SrZnOTe (space group No. 186), -1.5% (10-10) biaxial strain by r2SCAN+D3(BJ)-ATM → mean electronic dielectric constant ε∞ 5.494, directionally averaged long-wavelength refractive index 2.344
Zr2Sn (space group No. 65) by r2SCAN → volume per atom 22.3 Å³ per atom
RhAl3 (space group No. 221) by PBEsol → near-Fermi-level density of states (DOS, window half-width ≈ 0.2 eV) 0.300 states/eV per atom, mean magnitude of the group velocity on the Fermi surface 6.464 10⁵ m/s, Hill-averaged shear modulus GH 52.62 GPa, Hill Young's modulus EH 141.1 GPa, elastic tensor component C11 217.4 GPa, elastic tensor component C12 113.3 GPa
TiMo2AlC2 (space group P63/mmc) by PBEsol → intrinsic resistivity at 300 K 44.3 μΩ-cm
CsVOBrCl3 (space group No. 1), -2% (100) biaxial strain by r2SCAN → lowest zone-center optical phonon frequency (negative if imaginary) 48.08 cm⁻¹
W2Mo3C5 (space group P-6m2) by HSE06 → near-Fermi-level density of states (DOS, window half-width ≈ 0.2 eV) 0.131 states/eV per atom
ordered AgAlS0.5Te0.5Se (space group No. 5), -0.5% (001) biaxial strain by r2SCAN → εs 8.7
Na4Zn (space group No. 139) by PET-OMAD-S (machine-learned potential) → elastic tensor component C44 7.37 GPa, Hill-averaged Poisson ratio 0.299, longitudinal wave speed cL in a polycrystal 3.138 km/s, polycrystalline transverse sound velocity 1.680 km/s, θD^el 179.2 K
TaRuIrAl (space group Pmmm) by PET-OMat-S (machine-learned potential) (remark: without LO-TO splitting) → highest optical phonon frequency at Γ 301 cm⁻¹
Rb2CrF4 (space group No. 139) by r2SCAN → lowest zone-center optical phonon frequency (negative if imaginary) 73.11 cm⁻¹
BaSn2O3 (space group C2/c), +2.25% shear strain between [001] and [010] by DD-PBE0 → computed band gap 2.03 eV
TaCo3Zn2 (space group No. 123) by PBEsol → lowest zone-center optical phonon frequency (negative if imaginary) 103.0 cm⁻¹
LiTlHfF6 (space group P312) by RS-DDH → computed band gap 8.78 eV
ordered WTiS3.5Se0.5 (space group No. 156) by r2SCAN+D3(BJ) → a 3.254 Å, c-axis lattice parameter 24.63 Å, mass density 5.638 g cm⁻³, avg. NN distance rNN 2.422 Å, minimum first-shell coordination distance d_min of W 2.423 Å, first-shell W bond distance (max.) 2.424 Å
B2 YIn (space group No. 221) by r2SCAN+D3(BJ) → volume per atom 26.0 Å³ per atom; vs lab value: volume 27.65 Å³/atom (diffraction)
antifluorite Na2S (space group No. 225) by r2SCAN → orientation-averaged phonon thermal conductivity at 300 K 7.062 W/(m·K), direction-averaged lattice contribution to the thermal conductivity at 300 K with every element isotopically pure 7.086 W/(m·K)
Nb3CrC4 (space group No. 221), +2% (001) biaxial strain by LDA (VWN) → net magnetic moment μ 0.25 μB/atom
CsCu3Se2 (space group No. 164) by vdW-DF3-opt2 → lowest zone-center optical phonon frequency (negative if imaginary) 61.84 cm⁻¹
ordered GeS1.5Se0.5 (space group No. 6) by r2SCAN+rVV10 → ΔEf -0.30 eV atom⁻¹
CaLaYAg (space group P4mm) by WC (remark: doubtful: it includes the strain energy of another functional's geometry) → ΔEf -0.13 eV atom⁻¹
Sn2Pb5Si (space group No. 156) by PET-OMat-S (machine-learned potential) → ΔEf 0.29 eV atom⁻¹
Zr2TiPt3GeSi2 (space group No. 44) by PBEsol → εs 21.6
SrCuGe (space group No. 194), +0.8% (11-20) biaxial strain by r2SCAN → a 4.184 Å, c-axis lattice parameter 9.415 Å, mass density 5.244 g cm⁻³, avg. NN distance rNN 2.722 Å, minimum first-shell coordination distance d_min of Ge 2.404 Å, first-shell Ge bond distance (max.) 2.413 Å
Cd2AlAsN4 (space group No. 31) by r2SCAN (remark: doubtful) → orientationally averaged effective hole mass (harmonic average) 1.233 m₀